According to PBE, RuLaBa$_{2}$O$_{6}$ in R$\bar{3}$ (at 5 GPa) has an a of 6.059 Å, a unit-cell edge length c of 14.58 Å, a D$_{calc}$ of 6.564 g cm⁻³, a mean nearest-neighbor separation of 2.158 Å, a distance from oxygen to the closest atom in its first coordination shell of 1.961 Å and a longest O bond length in the first coordination shell of 1.961 Å.
According to PBE+U, CsFeMo2O8 in P-3m1 has an a of 5.768 Å and a unit-cell edge length c of 8.312 Å. Experimentally, it has a = 5.605, c = 8.012 Å (single crystal, single-crystal X-ray diffraction).
At the PBE level, K$_{3}$S$_{2}$O in P3 (-1.6% biaxial strain in the (0001) plane) shows an a of 8.123 Å, a unit-cell edge length c of 5.603 Å, a D$_{calc}$ of 2.048 g cm⁻³, a mean nearest-neighbor separation of 2.297 Å, a distance from potassium to the closest atom in its first coordination shell of 2.688 Å and a longest K bond length in the first coordination shell of 2.798 Å.
At the PBE+D3(BJ) level, VBiC$_{2}$ in P6$_{3}$mc (+2.4% biaxial strain in the (0001) plane) shows an a of 3.429 Å, a unit-cell edge length c of 13.23 Å, a D$_{calc}$ of 6.998 g cm⁻³, a mean nearest-neighbor separation of 2.029 Å, a distance from carbon to the closest atom in its first coordination shell of 1.904 Å and a longest C bond length in the first coordination shell of 2.005 Å.